First-principles data

Crystal & Symmetry & Case & measured & Theory & Remark & Result \\
\hline
Eu$_2$Ca$_4$Sn$_3$Pb$_5$ & #5 & - & - & PBEsol & - & average distance from Sn to its 3 nearest neighbors 2.986 angstrom; average distance from Pb to its 3 nearest neighbors 3.036 angstrom \\
Zr2TaRh & P4/mmm & Sn substituting for Ta, 1 in 8 & - & r2SCAN & - & average DOS within approximately ±0.4 eV of the Fermi level 0.857 states/eV per atom \\
monoclinic Tl$_{3}$Rb$_{2}$KI$_{6}$ & C2/m & - & - & TPSS & - & V/N 48 Å^3/atom \\
BaLa$_2$ZnS$_5$ & #140 & substitutional In on the Zn site (In$_{Zn}$), 1 in 4 & - & r2SCAN & - & a 8.021 angstrom; lattice constant c 13.83 angstrom; ⟨d⟩ from the doped site to its 4 NNs 2.401 angstrom; lattice volume change on a per-atom basis 1.419 % \\
InGa$_2$Al$_3$P$_6$ & #5 & - & - & r²SCAN+D4 & doubtful: it includes the strain energy of another functional's geometry & E$_f$ -0.6 eV/atom \\
In8Bi4Se3S & C222 & - & - & r²SCAN+rVV10 & - & average DOS within approximately ±0.4 eV of the Fermi level 0.299 states/eV per atom \\
Nb$_8$V & #139 & neutral Nb vacancy (Vac$_{Nb}$) (8-fold site), 27-atom cell, V-rich & - & r2SCAN & - & formation energy E$_f$ 2.7 eV \\
K2SnZrSe4 & P2/m & In substituting for Zr, 1 in 4 & - & r2SCAN & - & a 7.290 angstrom; unit cell dimension b 4.139 angstrom; lattice constant c 7.859 angstrom; ⟨d⟩ from the doped site to its 6 NNs 2.828 angstrom; lattice volume change on a per-atom basis -0.111 % \\
PtSe$_2$ (platinum diselenide) & #166 & 2D form, 2 layers & PtSe2 (1T monolayer, P-3m1): band gap = 2.0 eV (monolayer, film, 77 K, scanning tunnelling spectroscopy) & HSE06 & - & calculated band gap E$_g$ 1.4 eV \\
MgPb3TeS2Se & P1 & - & - & r2SCAN & - & CBM effective mass 0.26 m0 \\
CdSe & Pmmn & (100) surface, 8.6 Å film & - & HSE06 & - & average nearest-neighbor distance ⟨d$_{NN}$⟩ 2.614 angstrom; z$_{max}$ − z$_{min}$ of the slab's atomic positions 6.940 angstrom; minimum distance between any two atoms 2.581 angstrom \\
ZrTiCoPd & #99 & (110) slab, 4.2 Å film & - & r2SCAN & - & average DOS within approximately ±0.2 eV of the Fermi level 1.017 states/eV per atom \\